KNaSbNbO<sub>6</sub> (space group F-43m) | WC | theoretical lowest direct band-gap energy E<sub>dir</sub>: 2.262 eV
InBP2 (space group P-4m2), +1% biaxial strain in the (001) plane | PBE+D4 | volume: 17.7 Å^3/atom
Al<sub>4</sub>Se<sub>3</sub>S (space group P3m1) | PBE+D3(BJ) | orientationally averaged effective hole mass (harmonic average): 0.465 m0 | shear modulus (VRH average): 18.70 GPa | Young's modulus (Voigt–Reuss–Hill average): 46.84 GPa | elastic stiffness c11: 96.87 GPa | elastic stiffness c12: 25.85 GPa
FeCoNi2 (space group Pmm2), +1.2% biaxial strain in the (100) plane | DFT-PBEsol | volume: 10.7 Å^3/atom
CoAgAl (space group P3m1), +2.4% biaxial strain in the (0001) plane | CHGNet 0.3.0 (machine-learned potential) | volume: 15.0 Å^3/atom
LuGa<sub>2</sub>AlO<sub>6</sub> (space group R3) | DFT-PBE | electron effective mass: 0.31 m0
NbW2MoSi8 (space group P2/m), +2.25% biaxial strain in the (010) plane | DFT (LDA) | length of lattice vector a: 6.550 Å | unit cell dimension b: 3.147 Å | cell length c: 8.699 Å | crystal density: 7.808 g/cm3 | nearest-neighbor distance averaged over all atoms: 2.624 Å | shortest center-to-vertex distance in the Mo coordination polyhedron: 2.619 Å
Ba<sub>2</sub>Sn (space group Pnma) | DFT-PBE | volume: 45.0 Å^3/atom
rocksalt lithium hydride, (001) in-plane biaxial strain of +2% | DFT-PBEsol | volume: 8.2 Å^3/atom; vs measured: unstrained LiH (Fm-3m): volume 8.45 Å³/atom (diffraction)
HfSiO4 (space group Cmmm) | DFT (LDA) | theoretical lowest direct band-gap energy E<sub>dir</sub>: 1.693 eV
Co3Pt (space group Pm-3m), at 15 GPa | DFT-PBEsol | theoretical band-gap energy: 0.00 eV
Cd3S2Te (space group I-4m2) | WC | elastic stiffness c33: 62.38 GPa | elastic stiffness c44: 17.61 GPa | Poisson's ratio ν<sub>H</sub> in the Hill approximation: 0.380 | polycrystalline longitudinal elastic wave velocity v<sub>l</sub>: 3.745 km s⁻¹ | polycrystalline transverse sound velocity: 1.648 km s⁻¹ | Debye temperature from elastic constants: 182.7 K
TlIn<sub>2</sub>P<sub>3</sub> (space group I-4m2) | DFT-PBE | heat of formation: -0.08 eV atom⁻¹
AlB<sub>2</sub>N<sub>2</sub>P (space group P-6m2) | PBE+D3(BJ) | volume: 12.9 Å^3/atom
MgSnAs<sub>2</sub> (space group R3m), under uniaxial strain of -1.5% in the [11-20] direction | PET-MAD-S 1.6 (machine-learned potential) | total energy per atom referenced to zero strain: 1.132 meV atom⁻¹ | σ (uniaxial, tension positive): -0.888 GPa
In2GaSe2S, sheet, -1.5% uniaxial strain along a shortest lattice vector | DFT-PBEsol | length of lattice vector a: 3.789 Å | unit cell dimension b: 20.10 Å | nearest-neighbor distance averaged over all atoms: 2.508 Å | geometric thickness (center to center of the outermost atoms): 5.271 Å | shortest center-to-vertex distance in the In coordination polyhedron: 2.536 Å | distance from In to its farthest first-shell neighbor: 2.763 Å